Computed values

| crystal | space group | system | method | remark | result | expt. |
|---|---|---|---|---|---|---|
| low quartz (SiO$_2$) | - | under uniaxial strain of +1.5% in the [0001] direction | non-SCC DFTB (tight binding) | - | volume 12.5 Å³ per atom | unstrained SiO2 (P3221): volume 12.57 Å³/atom (diffraction) |
| Ba$_2$CN$_2$Br$_2$ | C2/m, #12 | biaxial ε$_∥$ = -1%, (001) plane | DFT-r2SCAN | without LO-TO splitting | highest zone-center phonon 2005 cm⁻¹ | - |
| Be2CuInS4 | I-42m | - | PET-MAD-S 1.6 (machine-learned potential) | - | formation energy -0.92 eV per atom | - |
| 4H-ZnS | - | under uniaxial strain of +1% in the [11-20] direction | DFT-HSE06 | - | calculated band gap 3.39 eV | unstrained ZnS (4H, P63mc): band gap 3.85 eV |
| Co4Al4Si3Ge | I4mm | - | SevenNet-l3i5 (machine-learned potential) | - | bulk modulus 141 GPa | - |
| HgZn$_4$Te$_3$S$_2$ | P1, #1 | - | Stillinger-Weber (force field) | - | shear modulus (Hill average) 27.49 GPa; Young's modulus (Hill average) 73.28 GPa; highest zone-centre vibration of the computed cell 425.5 cm⁻¹; energy of mixing from HgZn4S5 and HgZn4Te5 in the I-4 structure 24.46 meV/atom; Poisson's ratio (Hill average) 0.333; longitudinal speed of sound in a polycrystal 4.330 km/s | - |
| MgPd$_2$Ga | P4/mmm, #123 | - | HISS | doubtful: it relaxed to a cell whose proportions differ from the given one's by over 8% | elastic constant C13 115.8 GPa; elastic constant C33 168.7 GPa; elastic constant C44 59.09 GPa; Poisson's ratio (Hill average) 0.365; longitudinal speed of sound in a polycrystal 4.643 km/s; transverse speed of sound in a polycrystal 2.143 km/s | - |
| HfGeO$_4$ | Cmmm, #65 | - | DFT-PBEsol | - | electron effective mass 0.34 electron masses | - |
| WNi$_3$ | I4/mmm, #139 | - | DFT-PBEsol | - | resistivity times mean free path, ρλ (mean over directions) 9.694 10⁻¹⁶ Ω m²; resistivity times mean free path, ρλ (in the basal plane) 7.486 10⁻¹⁶ Ω m²; resistivity times mean free path, ρλ (along c) 23.63 10⁻¹⁶ Ω m²; Poisson's ratio (Hill average) 0.322; longitudinal speed of sound in a polycrystal 5.725 km/s; transverse speed of sound in a polycrystal 2.931 km/s | - |
| Sr$_2$NCl | R-3m, #166 | - | LAK | - | calculated smallest direct gap 2.248 eV | - |
| MgS$_2$ | Pa-3, #205 | - | DFT-PBEsol | - | mean electronic relative permittivity 5.950; long-wavelength refractive index (mean over directions) 2.439; birefringence (extraordinary less ordinary index) 0.000 | - |
| Al | I4/mmm, #139 | - | vdW-DF3-opt1 | doubtful | mean Fermi velocity 14.76 10⁵ m/s | - |